According to r2SCAN, tetragonal LiReO4 (lithium rhenate(VII)) (space group P4_2/mnm, no. 136) has a volume of 25.9 Å³ per atom. In experiments on LiReO4 (P-1), the volume is 14.47 Å³/atom (diffraction).

At the r2SCAN+U level, triclinic HfMnLaO5 (space group P1, no. 1) shows a net magnetic moment μ of 0.00 Bohr magnetons per atom.

According to HSE06, CsAgFeCrV2O9 (space group P21/m) has a theoretical minimum direct band gap of 2.98 eV.

At the r2SCAN+rVV10 level, orthorhombic InSbO3 (space group Pnma, no. 62) shows a theoretical energy gap of 1.92 eV.